Computed values

formula  space group  system  experimental value  theory  remark  result
trigonal KAlSiO4  P31c  (0001) biaxial strain, ε = -3%  -  AM05  -  calculated band-gap energy 4.86 eV
cubic lanthanum  Im-3m  -  band gap 0 eV (γ, metallic, no gap)  DFT-r2SCAN  -  calculated band-gap energy 0.00 eV
monoclinic magnesium tin oxide (MgSn2O3)  P21/m  uniaxially strained by +2.4% along [010]  -  HSE06@PBE  -  calculated band-gap energy 2.03 eV
Mg2ZnO3  Immm  -  -  DFT-PBEsol  -  calculated band-gap energy 2.84 eV
AlSb  F-43m  -  smallest direct gap 2.3 eV (300 K)  DFT (LDA)  -  calculated Eg^dir 1.121 eV
wurtzite CdO  P63mc  -  CdO (Fm-3m): optical gap 2.3 eV (direct)  DFT-HSE06  -  calculated band-gap energy 0.72 eV
anatase hafnium dioxide  I41/amd  -  HfO2 (amorphous): band gap 5.7 eV (electron energy loss spectroscopy)  HSE06@PBE  -  calculated band-gap energy 6.28 eV
In2PAs  P3m1  -  -  DFT-HSE06  -  calculated Eg^dir 0.763 eV
tetragonal tantalum tungsten molybdenum silicide (TaWMo2Si8)  I-4m2  -  -  PET-OMAD-S (machine-learned potential)  -  elastic stiffness c44 158.7 GPa
orthorhombic intermetallic TaNi3Cu3Ga  Pmmm  uniaxially strained by -1.6% along [100]  -  DFT-PBEsol  doubtful  tension-positive uniaxial stress -1.062 GPa
La2O2Se  P-3m1  -1% biaxial strain in the (0001) plane  -  PET-OMat-S (machine-learned potential)  without LO-TO splitting  highest Γ-point phonon frequency 370 cm-1
Nb  Im-3m  -  volume 18.56 Å³/atom (diffraction)  MACE-MPA-0 (machine-learned potential)  -  cell volume per atom 18.2 Å³/atom
AuAlSe2  Pmn21  -2.4% uniaxial strain along [100]  -  PBE+D3(BJ)  -  cell volume per atom 23.3 Å³/atom
trigonal indium scandium nitride (InScN2)  P3m1  -  -  PBE0  -  calculated Eg^dir 2.971 eV
tetragonal zinc germanide (Zn3Ge2)  P4/mbm  under an applied pressure of 4 GPa  -  DFT-PBE  -  lattice parameter along the a axis 6.684 angstrom; cell parameter along the c axis 3.838 angstrom; ρ_calc 6.613 g cm⁻³; mean nearest-neighbor separation 2.606 angstrom; minimum first-shell distance around Zn 2.596 angstrom; maximum first-shell Zn–neighbour separation r_max 2.826 angstrom
rhombohedral lanthanum ruthenium aluminum oxide (La2RuAlO6)  R-3  uniaxially strained by -1.5% along [0001]  -  LDA (VWN)  -  electronic DOS in a window of about ±0.2 eV centered on the Fermi energy 0.473 states/eV per atom; spin polarization around the Fermi energy -76.76 %; largest atomic spin magnetic moment 0.599 μB
Bi2ScAlO6  P4/mmm  at 2 GPa  -  PET-OMat-S (machine-learned potential)  -  cell volume per atom 12.1 Å³/atom
VP2O7  P21/c  -0.8% biaxial strain in the (001) plane  -  DFT-PBEsol  -  maximum first-shell O–neighbour separation r_max 1.605 angstrom; lattice strain perpendicular to the (001) planes 0.069 %
trigonal sodium gold silver phosphide (NaAu2Ag2P4)  P-3m1  -  -  PET-OMat-S (machine-learned potential)  -  cell volume per atom 21.6 Å³/atom
BaSi2  P-3m1  on the lattice of CaSi2  -  WC  -  lowest zone-centre optic mode frequency (negative when imaginary) 181.6 cm-1
Co2MoVAs4  P-6m2  -  -  PET-OMat-S (machine-learned potential)  -  ΔEf -0.28 eV per atom
HfZrSe2Te2  P2/m  +2.4% uniaxial strain along [001]  -  r2SCAN+D3(BJ)  -  lattice parameter along the a axis 6.549 angstrom; b-axis lattice constant 3.857 angstrom; cell parameter along the c axis 6.850 angstrom; ρ_calc 6.560 g cm⁻³; mean nearest-neighbor separation 2.754 angstrom; minimum first-shell distance around Te 2.876 angstrom
InAlP2  P-4m2  -  Al0.5In0.5P (alloy, F-43m): smallest direct gap 2.69 eV (film, 5 K)  DFT-PBE  -  calculated band-gap energy 1.57 eV
monoclinic Ge2CdZnO4  Cm  -  -  MACE-MPA-0 (machine-learned potential)  -  lowest zone-centre optic mode frequency (negative when imaginary) 46.59 cm-1